Calculated properties

Calculations on NdCuO3 in Pnma with r2SCAN meta-GGA yield a heat of formation of -2.2 eV/atom.
Calculations on Hf3Ti3BBi2 in P-62m, no. 189 with r2SCAN meta-GGA yield a heat of formation of -0.3 eV/atom.
In experiments on HfTiO4 (orthorhombic alpha-PbO2 type, disordered, Pbcn), the formation enthalpy is -2034 kJ/mol (powder, 298 K, oxide-melt solution calorimetry with tabulated oxide enthalpies). Calculations on ordered Hf0.5Ti0.5O2 in P2/c, no. 13 (spin polarization neglected) with r2SCAN meta-GGA yield a heat of formation of -3.5 eV/atom.
Calculations on GeSi2N4 in Pm with r2SCAN meta-GGA yield a heat of formation of -0.9 eV/atom.
With r2SCAN meta-GGA, we obtain for Mn4Fe3CuAs4 in Pm a heat of formation of -0.2 eV/atom.
With r2SCAN meta-GGA, we obtain for the Pd-Bi compound PdBi3 in P-1, no. 2 (spin polarization neglected) a heat of formation of -0.1 eV/atom.
With r2SCAN+rVV10, we obtain for La2KPTe2 in P-3m1, no. 164 a heat of formation of -1.7 eV/atom.
With r2SCAN meta-GGA, we obtain for ScMn2Fe4Sn6 in Cmmm a heat of formation of -0.1 eV/atom.
Calculations on LiUO2(AsO4)·4H2O in P4/n, no. 85 with r2SCAN+D4 yield a heat of formation of -1.7 eV/atom.
With r2SCAN meta-GGA, we obtain for HgSi2O4 in F-43m a heat of formation of -2.4 eV/atom.
Calculations on Ba3Pt7Au8 in Cmmm with r2SCAN meta-GGA yield a heat of formation of -0.6 eV/atom.
Calculations on Ir8Sr3NaKSi8 in P4/nmm, no. 129 with r2SCAN+rVV10 yield a heat of formation of -0.8 eV/atom.
With r2SCAN+rVV10, we obtain for the calcium magnesium telluride CaMgTe2 in R-3m, no. 166 a heat of formation of -1.4 eV/atom.
Calculations on Al3NaAs2Te2 in P-4m2, no. 115 with r2SCAN+rVV10 yield a heat of formation of -0.7 eV/atom.
With HSE06 hybrid DFT, we obtain for Li2Ba3O8 in P-1, no. 2 a heat of formation of -1.7 eV/atom.
With r2SCAN meta-GGA, we obtain for HfGe7O16 in P2, no. 3 a heat of formation of -1.9 eV/atom.
With r2SCAN+rVV10, we obtain for the sodium scandium ruthenium iodide NaSc6RuI12 in R3, no. 146 a heat of formation of -1.3 eV/atom.
Calculations on Ag3As2O7 in C2/c with r2SCAN meta-GGA yield a heat of formation of -0.9 eV/atom.
Calculations on (C6H8ON5)(NO3) in P-1, no. 2 with r2SCAN+rVV10 yield a heat of formation of -0.3 eV/atom.
With r2SCAN meta-GGA, we obtain for the radium tin oxide RaSnO3 in P6_3/mmc, no. 194 a heat of formation of -2.3 eV/atom.
Calculations on the cesium calcium arsenide CsCaAs in P4/nmm, no. 129 with r2SCAN+rVV10 yield a heat of formation of -1.1 eV/atom.
With r2SCAN meta-GGA, we obtain for the osmium zinc silicide Os4ZnSi3 in P4/mmm, no. 123 a heat of formation of -0.2 eV/atom.
With r2SCAN meta-GGA, we obtain for the nickel tin telluride Ni2SnTe2 in P6_3/mmc, no. 194 a heat of formation of -0.3 eV/atom.
Calculations on the platinum copper gold boride Pt3Cu2Au3B in P-62m, no. 189 with r2SCAN meta-GGA yield a heat of formation of -0.1 eV/atom.